According to RPBE, Cd2SSe (P63mc) has a calculated lowest direct band-gap energy E_dir of 0.927 eV.
According to PBE0@PBE, Ga4Al2P5As (Pmm2) (-0.5% uniaxial strain along [010]) has a calculated lowest direct band-gap energy E_dir of 2.869 eV.
At the GW (G₀W₀@PBE) level, cubic perovskite CsCdF3 (+3% isotropic strain within the (111) plane) shows a calculated lowest direct band-gap energy E_dir of 6.742 eV.
According to AM05, Si3Ge3N8 (Pm) ((010) biaxial strain, ε_∥ = +2.25%, ε_⊥ = 0) has a calculated lowest direct band-gap energy E_dir of 2.678 eV.
At the HSE06@PBE level, GaAl3N4 (Pm) ((001) biaxial strain, ε_∥ = +2.25%, ε_⊥ = 0) shows a calculated lowest direct band-gap energy E_dir of 4.474 eV. Experiment gives Al0.75Ga0.25N (alloy, wurtzite, P63mc) a band gap of 5.25 eV (film, 300 K, deep-UV photoluminescence).
At the GLLB-SC level, monoclinic InGaO3 (C2/m) (at 2.5 GPa) shows a calculated lowest direct band-gap energy E_dir of 3.777 eV. Experimentally, InGaO3 (β-Ga2O3 type, C2/m) at ambient pressure has a band gap of 3.3 eV (approximate).
At the B3LYP level, marcasite-type FeSe2 (Pnnm) (+2% isotropic strain within the (010) plane) shows a calculated lowest direct band-gap energy E_dir of 2.393 eV.
At the HSE06@PBE level, zinc blende ZrC shows a calculated lowest direct band-gap energy E_dir of 1.151 eV.
According to r²SCAN, GeZr2O6 (C222) has a calculated lowest direct band-gap energy E_dir of 5.144 eV.
According to PBEsol0, Cd2AsBr (P3m1) has a calculated lowest direct band-gap energy E_dir of 0.672 eV.
At the GW (G₀W₀@PBE) level, Sc2InGaO6 (R3) shows a calculated lowest direct band-gap energy E_dir of 4.478 eV.
At the PBEsol level, Mg2OsH6 (Fm-3m) (-1% biaxial strain in the (111) plane) shows a calculated lowest direct band-gap energy E_dir of 3.247 eV.
According to r²SCAN, TiSiO4 (Cmmm) (+4.5% uniaxial deformation along [001], cell otherwise fixed) has a calculated lowest direct band-gap energy E_dir of 1.563 eV.
At the PBE level, Y2ZrN2S2 (P-6m2) shows a calculated lowest direct band-gap energy E_dir of 0.895 eV.
According to PBE, Zr3GeO8 (Amm2) has a calculated lowest direct band-gap energy E_dir of 2.601 eV.
At the HSE06 level, PbTiO2S (P4mm) shows a calculated lowest direct band-gap energy E_dir of 2.191 eV.